Computed values

Calculations on Ba2SnI6 (C2/m) with DD-r²SCANH yield a calculated bandgap energy of 3.6 eV.
Calculations on SrNb2O6 (No. 162) with PET-OMat-S+D3(BJ) (machine-learned potential) yield an elastic modulus C44 of 37.98 GPa, a highest Γ-point phonon frequency of the simulation cell of 715.4 1/cm, a polycrystalline Poisson's ratio ν (Hill average) of 0.313, a vL (polycrystal) of 5.685 km/s, a shear sound speed (polycrystalline) of 2.964 km/s and a Debye temperature from elastic constants of 403.9 K.
Calculations on Mg4ZnAl (No. 97) with BLYP+SOC yield a formation energy per atom of -0.1 eV/atom.
With r²SCAN, we obtain for HfNb3CN3 (No. 221) a volume per atom of 11 Å³/atom.
With PBEsol, we obtain for Li4BaSb2 (No. 166) an elastic modulus C13 of 9.98 GPa, an elastic modulus C33 of 67.84 GPa, an elastic modulus C44 of 18.34 GPa, a polycrystalline Poisson's ratio ν (Hill average) of 0.188, a vL (polycrystal) of 3.966 km/s and a shear sound speed (polycrystalline) of 2.458 km/s.
Calculations on HgGa2Se4 (No. 111) with PET-OMAD-S+D3(BJ) (machine-learned potential) yield a lowest Γ-point phonon frequency excluding acoustic modes (imaginary reported as negative) of 44.96 1/cm.
Calculations on Ni6In2N (No. 225) with PBEsol yield a K0 of 180 GPa.
With r²SCAN, we obtain for Y2CuGa (Fm-3m) a unit cell dimension a of 7.059 Å, a mass density of 5.873 g/cc and a mean nearest-neighbour distance of 3.057 Å.
With PBEsol, we obtain for Rb4KH5 (R-3m) a formation energy per atom of -0.2 eV/atom.
Calculations on IrAgCu2Al4 (No. 156) with r²SCAN+SOC yield a formation energy per atom of -0.4 eV/atom.
Calculations on Zn3Sc2O6 (R3m) with PBEsol yield a K0 of 155 GPa.
Calculations on In4NAs3 (No. 38) (biaxially strained by -0.75% in the (001) plane) with PBEsol (remark: without LO-TO splitting) yield a highest optical phonon frequency at Γ of 435 1/cm.
With HSE06, we obtain for pyrochlore Lu2Zr2O7 (No. 227) a formation energy per atom of -3.6 eV/atom.
With HSE06, we obtain for LaY2LuO6 (No. 156) an elastic modulus C13 of 97.44 GPa, an elastic modulus C33 of 171.3 GPa, an elastic modulus C44 of 79.15 GPa, a polycrystalline Poisson's ratio ν (Hill average) of 0.377, a vL (polycrystal) of 5.299 km/s and a shear sound speed (polycrystalline) of 2.354 km/s.
With PET-OMAD-S+D3(BJ) (machine-learned potential), we obtain for orthorhombic CsPbBr3 ([100] axis strained uniaxially by -2.4%) an elastic strain energy of 0.957 meV atom⁻¹ and a σ (uniaxial, tension positive) of -0.381 GPa.
Calculations on HfTa2W3 (Cmm2) with PBEsol yield a density of electronic states g(E) within roughly 0.2 eV on either side of the Fermi level of 0.894 states/eV per atom, a modulus of rigidity (Hill average) of 81.56 GPa, a Hill-averaged Young's modulus of 218.5 GPa, a direction-averaged Drude plasma frequency of 5.879 eV, a ρ0λ averaged over transport directions of 8.214 10⁻¹⁶ Ω m² and a polycrystalline Poisson's ratio ν (Hill average) of 0.339.
Calculations on Hf2Ge (No. 140) ([100] axis strained uniaxially by +1.5%) with r²SCAN (remark: doubtful) yield a density of electronic states g(E) within roughly 0.2 eV on either side of the Fermi level of 0.315 states/eV per atom.
With OFR2, we obtain for TiNbRu6 (P4/mmm) a calculated bandgap energy of 0.0 eV.
With Stillinger-Weber (force field), we obtain for ZnCd4S2Se3 (No. 160) (biaxially strained by -1% in the (0001) plane) a volume per atom of 25 Å³/atom.
With MACE-MPA-0 (machine-learned potential), we obtain for Sm2Rh6BC (No. 225) a formation energy per atom of -0.6 eV/atom.
With HISS, we obtain for Sr8RuPt3 (No. 221) a polycrystalline Poisson's ratio ν (Hill average) of 0.333, a vL (polycrystal) of 2.981 km/s, a shear sound speed (polycrystalline) of 1.493 km/s and a Debye temperature from elastic constants of 154.4 K.
With r²SCAN+rVV10, we obtain for NbAu2 (I4/mmm) a volume per atom of 17 Å³/atom. As measured, NbAu2 (P6/mmm) has a volume of 16.69 Å³/atom (diffraction).
Calculations on ScPt2Zn (No. 139) (uniaxial ε_[100] = -2.25%, ε⊥ = 0) with MACE-MPA-0 (machine-learned potential) (remark: without LO-TO splitting) yield a highest optical phonon frequency at Γ of 262 1/cm.
Calculations on MgGa2O4 (No. 160) with SCAN+rVV10 yield a volume per atom of 10 Å³/atom.
Calculations on Fr2CuAgTiSe4 (No. 21) with r²SCAN+D3(BJ)-ATM (remark: without LO-TO splitting) yield a highest optical phonon frequency at Γ of 336 1/cm.
With HSE06, we obtain for PdPtF6 (No. 148) ([0001] axis strained uniaxially by -0.5%) (remark: doubtful: it relaxed to a cell whose proportions differ from the given one's by over 8%) a calculated bandgap energy of 0.0 eV.
With PBEsol, we obtain for Al5C3N (P63mc) (+1% biaxial strain in the (0001) plane) a lowest Γ-point phonon frequency excluding acoustic modes (imaginary reported as negative) of 80.68 1/cm, a direction-averaged optical dielectric constant of 7.341 and a long-wavelength refractive index n∞ averaged over polarisation directions of 2.709.
Calculations on TaMoAu2 (No. 65) (cell parameters taken from TaMoIr2) with PBEsol yield a density of electronic states g(E) within roughly 0.2 eV on either side of the Fermi level of 0.917 states/eV per atom and an average vF of 3.738 10⁵ m/s.
With PBEsol, we obtain for Al5P2As3 (No. 5) a formation energy per atom of -0.5 eV/atom.
Calculations on Pb2AsI (No. 166) with PET-OMAD-S (machine-learned potential) yield a K0 of 36 GPa.
Calculations on NiGe (No. 198) with HSE06 yield a formation energy per atom of -0.2 eV/atom.
With LDA, we obtain for SnPb3C2Ge2 (No. 25) (biaxially strained by +1.6% in the (001) plane) a density of electronic states g(E) within roughly 0.2 eV on either side of the Fermi level of 0.269 states/eV per atom.